{"formula": "CrB4", "sg": "Pnnm", "xc": "r2SCAN", "bulk elastic modulus [GPa]": 286, "measured": "bulk modulus 230 GPa (powder, high-pressure X-ray diffraction)"}